Computed values

Formula & Space group & Case & Method & Remark & Result & experimental value \\
\hline
PtCu3 & I4/mmm & (100) surface, 9.3 Å film & GAM & doubtful & DOS within ~0.2 eV of E$_F$ 0.253 states/eV per atom & - \\
Mg2YSnN & P4/mmm & neutral Y vacancy, 30-atom cell & LDA & - & DOS within ~0.4 eV of E$_F$ 0.303 states/eV per atom & - \\
monoclinic NaAsS$_2$ & C2/c, monoclinic & (001)-oriented surface, 13.7 Å thick film & HSE03 & - & calculated VBM–CBM gap 1.68 eV & bulk NaAsS2 (P21/c): band gap = 2.23 eV \\
tetragonal CuFeCo$_4$Se$_8$ & I$\bar{4}$m2, tetragonal & neutral antisite iron on the cobalt sublattice, calculated in a cell of 28 atoms & PBEsol & not the ground state; doubtful & DOS within ~0.4 eV of E$_F$ 0.617 states/eV per atom; spin polarization P close to the Fermi level -9.22 %; net spin magnetisation per cell 3.537 μB; largest atomic spin magnetic moment 1.873 μB & - \\